Computed values

Within vdW-DF-cx, zinc blende gallium nitride (F4̄3m, #216) is found to have a V/N of 11.4 Å^3/atom. Measurements on GaN (P63mc) find a volume of 11.52 Å³/atom (diffraction).

Within PBEsol, MgAgAs-type LuNiSb is found to have a V/N of 19.6 Å^3/atom. Experimentally, it has a volume of 20.04 Å³/atom (diffraction).

Pb6S5Se (P-3m1) was studied in PBE, where its V/N equals 27.5 Å^3/atom.

Within PBEsol, La₂FeTiS₆ (Fm3̄m, #225) is found to have a V/N of 18.7 Å^3/atom.